1. Mo2SSeTe2, neutral selenium vacancy defect in a sheet, supercell of 36 atoms: GGA-PBEsol calculated widest gap near the Fermi level 0.777 eV, calculated gap between filled and empty levels 0.777 eV
2. Mg2RuH4 (space group Cmcm), sodium on the magnesium site, 1 in every 16 substituted: rev-vdW-DF2 calculated widest gap near the Fermi level 0.752 eV, calculated gap between filled and empty levels 0.000 eV
3. WMo3Se3Te5 (space group P1): rVV10 (remark: doubtful: it relaxed to a cell whose proportions differ from the given one's by over 8%) calculated widest gap near the Fermi level 0.641 eV, calculated gap between filled and empty levels 0.641 eV
4. delafossite ScCuO2 (space group R-3m), indium on the scandium site, x_In = 14.3%: PBEsol0 calculated widest gap near the Fermi level 4.314 eV, calculated gap between filled and empty levels 4.314 eV; vs experimental value: undoped ScCuO2 (3-layer polytype, R-3m): optical gap 3.88 eV (powder, UV-vis absorption spectra)
5. Ga2Se2Te (space group I41md), Sb substituting for Te, 1 in 6: HISS calculated widest gap near the Fermi level 1.573 eV, calculated gap between filled and empty levels 1.573 eV, net spin moment of the cell 1 μB, largest spin moment on one atom 0.390 μB
6. Cu2Ga2S3Te (space group C2), lead on the gallium site, 1 in every 8 substituted: HSE (remark: doubtful: a hybrid seldom loses a moment, so this one has probably kept a false state from its start) calculated widest gap near the Fermi level 1.577 eV, calculated gap between filled and empty levels 0.000 eV, net spin moment of the cell 0.000 μB, largest spin moment on one atom 0.000 μB
7. Ca2TeO5 (space group C2/c), neutral Te vacancy, 32-atom cell: HSE calculated widest gap near the Fermi level 2.835 eV, calculated gap between filled and empty levels 2.835 eV, net spin moment of the cell 2 μB, largest spin moment on one atom 0.561 μB
8. MgZn2O3 (space group C2221), aluminum on the magnesium site, 1 in every 8 substituted: HSE calculated widest gap near the Fermi level 3.033 eV, calculated gap between filled and empty levels 0.000 eV; vs experimental value: MgZn2O3 (alloy, P63mc): band gap 3.99 eV (film, optical transmission)
9. K6Fe2O5 (space group Cm), neutral potassium vacancy defect (4-fold site), supercell of 26 atoms: HSE calculated widest gap near the Fermi level 1.570 eV, calculated gap between filled and empty levels 1.570 eV, net spin moment of the cell 1 μB, largest spin moment on one atom 3.436 μB
10. scheelite-type SrMoO4 (space group I41/a), gallium on the molybdenum site, 1 in every 4 substituted: SCAN+rVV10 calculated widest gap near the Fermi level 2.554 eV, calculated gap between filled and empty levels 0.155 eV
11. InAsO4 (space group Cmcm), Sn substituting for In, 1 in 8: vdW-DF-C09 calculated widest gap near the Fermi level 1.148 eV, calculated gap between filled and empty levels 0.000 eV
12. LiCaAs (space group P4/nmm), neutral lithium-on-calcium antisite defect, supercell of 24 atoms: HSE calculated widest gap near the Fermi level 1.813 eV, calculated gap between filled and empty levels 0.000 eV
13. YSc3In2N6 (space group P-3m1): r²SCAN calculated widest gap near the Fermi level 1.290 eV, calculated gap between filled and empty levels 1.290 eV
14. AgTe3I (space group Pmna), Bi substituting for Te (3-fold site), 1 in 24: r2SCAN+D3(BJ)-ATM calculated widest gap near the Fermi level 0.808 eV, calculated gap between filled and empty levels 0.000 eV
15. Sn4PtS10 (space group P-3m1): HISS calculated widest gap near the Fermi level 1.914 eV, calculated gap between filled and empty levels 1.914 eV
16. CsHSe (space group R3m), neutral hydrogen vacancy defect, supercell of 36 atoms: HSE calculated widest gap near the Fermi level 2.140 eV, calculated gap between filled and empty levels 1.478 eV, net spin moment of the cell 1 μB, largest spin moment on one atom 0.883 μB
17. WMo3Se5Te3 (space group Pm), bismuth on the tellurium site (site 2 of 3), 1 in every 6 substituted: HSE06+D3(BJ) calculated widest gap near the Fermi level 0.667 eV, calculated gap between filled and empty levels 0.000 eV
18. Ag2CoAlF7 (space group Imma), neutral fluorine vacancy defect (next to 1 Al), supercell of 44 atoms: GGA-PBEsol (remark: doubtful: the cell isn't fully relaxed) calculated widest gap near the Fermi level 0.706 eV, calculated gap between filled and empty levels 0.000 eV
19. α-Li2O, germanium on the oxygen site, 1 in every 16 substituted: LDA calculated widest gap near the Fermi level 2.091 eV, calculated gap between filled and empty levels 0.000 eV; vs experimental value: undoped Li2O (Fm-3m): optical gap 6.6 eV (optical absorption)
20. Cs2CaCd2O4 (space group C2/m), nitrogen on the oxygen site (6-fold site), 1 in every 12 substituted: M06-SX calculated widest gap near the Fermi level 2.118 eV, calculated gap between filled and empty levels 2.118 eV, net spin moment of the cell 1 μB, largest spin moment on one atom 0.642 μB
21. tetragonal BaMoO4: DD-r2SCANH calculated widest gap near the Fermi level 7.060 eV, calculated gap between filled and empty levels 7.060 eV; vs experimental value: optical gap 4.5 eV (scheelite, powder, ball-milled 5 h at 500 rpm, crystallite size 24 nm, UV-Vis absorption)
22. cotunnite HfO2, molybdenum on the hafnium site, 1 in every 8 substituted: HSEsol calculated widest gap near the Fermi level 2.666 eV, calculated gap between filled and empty levels 2.666 eV, net spin moment of the cell 2 μB, largest spin moment on one atom 1.211 μB; vs experimental value: undoped HfO2 (monoclinic, P21/c): band gap 5.8 eV
23. FeSi-type RuSi (space group P213): MN12-SX calculated widest gap near the Fermi level 1.013 eV, calculated gap between filled and empty levels 1.013 eV; vs experimental value: band gap 0.31 eV (activated resistivity)
24. MgSnPAs (space group I212121): RS-DDH calculated widest gap near the Fermi level 1.571 eV, calculated gap between filled and empty levels 1.571 eV